Simulation summary

compound & symmetry & system & observed & method & remark & result \\
\hline
HgZn2Te3 & Imm2 & - & - & PBEsol & - & bulk modulus 47 GPa \\
HfNi4 & I4/m, #87 & - & - & HISS & without LO-TO splitting & highest zone-center phonon 241 cm-1 \\
Sc2ZnC & P63/mmc & - & - & r2SCAN & - & formation energy -0.47 eV/atom \\
BaYCuS3 & Cmcm, #63 & - & - & HISS & - & calculated smallest direct gap 2.819 eV \\
ZrPd2Au & I4/mmm, #139 & at 5 GPa & - & HSE06 & - & calculated band gap 0.00 eV \\
Mg7S3SeTe3 & R3m, #160 & - & - & PBEsol & - & hole mass (harmonic mean over directions) 0.489 m_e \\
Fr6H2BrCl3 & Cm & +1.5% biaxial strain in the (100) plane & - & PBEsol & - & energy relative to the unstrained cell 0.799 meV/atom; mean in-plane stress, positive in tension 0.208 GPa \\
chalcopyrite CuGaSe2 & I-42d, #122 & - & highest zone-centre phonon = 257 cm⁻¹ (polarised infrared reflectivity) & optB88-vdW & without LO-TO splitting & highest zone-center phonon 235 cm-1 \\
Sc2Te3 & R-3, #148 & - & - & LDA & doubtful: the gap is so narrow that the bands may be inverted & electron effective mass 0.90 m_e \\
Na2Cd2F4BrCl & I4mm, #107 & - & - & r2SCAN & - & lowest optical phonon at the zone centre (negative if imaginary) 42.14 cm⁻¹; mean electronic relative permittivity 2.470; long-wavelength refractive index (mean over directions) 1.572; birefringence (extraordinary less ordinary index) 0.104 \\
WNi4 & I4/m, #87 & - & - & HISS & - & density of states within about 0.2 eV of the Fermi level 0.442 states/eV per atom \\
MgAl2Se4 & I-42m, #121 & - & - & PBEsol & - & electron effective mass 0.18 m_e \\
La2SeSHF & P3m1, #156 & 1/1 superlattice & - & LDA & - & calculated band gap 1.73 eV \\
YMoO3 & Pnma, #62 & ε_[001] = +2.4%, uniaxial & - & LDA & not the ground state & magnetic moment 0.20 μB/atom \\
Rh2AuGe & P4/mmm, #123 & - & - & LDA & doubtful: it includes the strain energy of another functional's geometry & formation energy -0.10 eV/atom \\
ZrNbC2 & R-3m, #166 & - & - & AM05 & - & density of states within about 0.2 eV of the Fermi level 0.312 states/eV per atom; mean Fermi velocity 6.405 10⁵ m/s \\
Cu4ZnGe2 & P4/mmm, #123 & - & - & r2SCAN & - & volume 13.9 Å³/atom \\
MgCd2S3 & Immm, #71 & - & - & HSE06 & - & calculated smallest direct gap 1.727 eV \\
Pb4S2SeTe & C2/m, #12 & - & - & HSE06 & - & calculated band gap 0.94 eV \\
CaGa4 & I4/mmm & - & - & PBEsol & - & calculated band gap 0.00 eV \\
In6Al2N5As3 & Cm, #8 & - & - & HSE06 & - & formation energy -0.12 eV/atom \\
Li2AlO2F & P-3m1, #164 & - & - & r2SCAN & - & formation energy -3.10 eV/atom \\
LiNbO3-type ZnSnO3 & - & ε_[1-100] = +4.5%, uniaxial & - & r2SCAN & without LO-TO splitting & highest zone-center phonon 687 cm-1 \\
Pt2TeS3 & P-3m1 & - & - & r2SCAN+D3(BJ) & - & highest zone-centre vibration of the computed cell 344.9 cm⁻¹ \\
La2Ir2Ni & Immm, #71 & ε_biax = +1.5% in the (001) plane & - & r2SCAN & - & lattice constant a 4.342 Å; lattice constant b 5.760 Å; lattice constant c 8.535 Å; density 11.22 g/cm³; mean distance to the nearest neighbour 2.720 Å; shortest distance from Ni to its first shell of neighbours 2.576 Å \\
HfAg & P4/nmm, #129 & - & - & rSCAN & - & volume 19.2 Å³/atom \\
NaIn3 & I4/mmm, #139 & - & - & WC & - & volume 24.7 Å³/atom \\
Mg2Pb2SeTe3 & P-4m2, #115 & - & - & HLE16 & - & hole mass (harmonic mean over directions) 1.527 m_e \\
Ba4SSe3 & Cmmm & +2.4% biaxial strain in the (100) plane & - & PBEsol & - & energy relative to the unstrained cell 9.141 meV/atom; mean in-plane stress, positive in tension 1.729 GPa \\
ZrTaSi & I4/mmm & - & - & optB88-vdW & - & formation energy -0.66 eV/atom \\
HfZrPt2Ga4 & Amm2, #38 & - & - & SCAN & - & density of states within about 0.4 eV of the Fermi level 0.360 states/eV per atom \\
Nb3Mo4 & R-3m, #166 & - & - & PET-OMAD-S (machine-learned potential) & - & volume 16.2 Å³/atom \\